Computed values

DFT-r2SCAN predicts that Sr4Hg3Tl in P4/mmm has a volumetric mass density of 7.54 g/cm^3, a formation energy ΔEcp relative to the most competing phases of 3 meV atom⁻¹, a cohesive energy (E_coh) of 1.90 eV atom⁻¹ and a total density of states (TDOS) at EF of 0.59 per eV per atom.
r²SCAN+U predicts that VO₂ in #87 has a mean atomic volume of 12.0 Å^3/atom. As measured, VO2 (P21/c) has a volume of 9.79 Å³/atom (diffraction).